{"formula": "Ag₂F₅", "sg": "C2/m, monoclinic", "xc": "DFT-r2SCAN", "volume [Å³ per atom]": 16.2, "experimental value": "Ag2F5 (P-1): volume = 13.96 Å³/atom (diffraction)"}